DFT results

* ordered PbS<sub>0.5</sub>Se<sub>0.5</sub>(110) slab in #123, 6.0 Å slab: LDA calculated bandgap 1.3 eV [measured: bulk PbS0.5Se0.5 (alloy, Fm-3m): band gap = 0.33 eV (300 K)]
* LiBC in P63/mmc, (11-20) surface, 4.1 Å film: PBE0@PBE calculated bandgap 1.6 eV
* ordered Sr<sub>2</sub>Mo<sub>0.5</sub>W<sub>0.5</sub>CrO<sub>6</sub> in #139: PET-OMat-S (machine-learned potential) (remark: not the ground state; doubtful: the cell and its end members may not have kept one structure) alloy formation enthalpy from the P4/mmm parent compounds Sr<sub>2</sub>MoCrO<sub>6</sub> and Sr<sub>2</sub>WCrO<sub>6</sub> -15.37 meV/atom
* SnSSe in #156, phosphorus substitutional on sulfur (P<sub>S</sub>) (site 2 of 2), 1/8 substitution: PBEsol+D3(BJ) (remark: doubtful) total spin moment m<sub>s</sub> of the cell 0.074 Bohr magnetons, largest on-site spin moment 0.018 Bohr magnetons